TiLaN2 (#166) was studied in r2SCAN-L, where its calculated band gap equals 0.0 eV.
Within DFT-LDA, phosphorus trichloride (#173) is found to have a calculated band gap of 3.4 eV.
Within DFT (PBEsol), Au2RbK2CsP2 (#6) ((001)-plane biaxial strain: +1%) is found to have a calculated band gap of 0.9 eV.
AlIn5P2As4 (#146) was studied in PBEsol+D3(BJ), where its calculated band gap equals 0.5 eV.
Within OFR2, Pt2Au3 (R-3m) (-2% biaxial strain in the (0001) plane) is found to have a calculated band gap of 0.0 eV.
RuZrBr6 (#157) (at the lattice parameters of ZrRuI6) was studied in HSE06 hybrid DFT, where its calculated band gap equals 2.8 eV.
RuPtAl2 (Pmmm) was studied in HSE06 hybrid DFT, where its calculated band gap equals 0.0 eV.
Within TM, tetragonal magnesium hydride (at p = 1.5 GPa) is found to have a calculated band gap of 4.0 eV.
In2Cu2Zn2TiZr (#115) was studied in DFT-LDA, where its calculated band gap equals 0.0 eV.
ZnAl2SiN4 (Pm) was studied in r2SCANh, where its calculated band gap equals 3.8 eV.
Within DFT (PBEsol), In2CuLiSe4 (#121) is found to have a calculated band gap of 0.3 eV. In the lab, In2CuLiSe4 (alloy, I-42d) shows a band gap of 1.5 eV.
Within HSE06 hybrid DFT, ScCuRhSi2 (I-4m2) is found to have a calculated band gap of 0.0 eV.
Within HSE06 hybrid DFT, AlIr2Sr2Si (#99) ((001)-plane biaxial strain: -4.5%) is found to have a calculated band gap of 0.0 eV.
Within r2SCAN meta-GGA, SnCd2GeP4 (#82) is found to have a calculated band gap of 1.0 eV.
MoTeS4 (#10) ((100)-plane biaxial strain: +1%) was studied in HSEsol, where its calculated band gap equals 0.0 eV.
Within DFT (PBEsol), MgAg2SiSe4 (Pmn21) is found to have a calculated band gap of 0.8 eV.
Within DFT (PBEsol), TlCu4Mg (#216) is found to have a calculated band gap of 0.0 eV.
Within B3PW91, carbon disulfide (#167) is found to have a calculated band gap of 4.2 eV.
Within HISS, Mo2TiSe6 (C2/m) (on the lattice of Zr2TiSe6) is found to have a calculated band gap of 0.0 eV.
ZnPdLa2O6 (#148) was studied in PBEsol+U, where its calculated band gap equals 1.5 eV.
Within r2SCAN+rVV10, V5NbHf2S12 (#1) ((001)-plane biaxial strain: +1.2%) is found to have a calculated band gap of 0.7 eV.
PbAg2SrCl6 (#148) (+1.5% axial strain in the [1-100] direction) was studied in SG4 (remark: doubtful: the k-points may have missed a band edge, or a crossing of bands), where its calculated band gap equals 3.2 eV.
HgGeCl6 (#148) was studied in HSE06 hybrid DFT, where its calculated band gap equals 2.2 eV.
AlInSTe (#6) ((001)-plane biaxial strain: +1%) was studied in r2SCAN0, where its calculated band gap equals 2.1 eV.
Within evGW@r2SCAN, W4SeTe7 (#8) is found to have a calculated band gap of 1.3 eV.
Within RS-DDH, post-perovskite magnesium metasilicate (+1% axial strain in the [010] direction) is found to have a calculated band gap of 8.2 eV. When unstrained MgSiO3 (enstatite, Pbca) is measured, the band gap is 8.8 eV (300 K, normal-incidence specular reflectance).
Cd2TlMn3Ti6 (#65) was studied in HSE06 hybrid DFT, where its calculated band gap equals 0.0 eV.
Within HSE06 hybrid DFT, Cd2Hg2SeTe3 (#42) is found to have a calculated band gap of 0.6 eV.
GaKC2O6 (#148) was studied in HSE06 hybrid DFT, where its calculated band gap equals 5.9 eV.
K3Bi (P63/mmc) (on the lattice of K3Sb) was studied in GW (G0W0 from PBE), where its calculated band gap equals 0.5 eV.
Rb2GeCl5Br (I4mm) was studied in PBEsol+SOC, where its calculated band gap equals 1.7 eV.
SnGeSb2S5 (#160) was studied in HSE03 (remark: doubtful: the gap is so narrow that the bands may be crossed or inverted), where its calculated band gap equals 0.1 eV.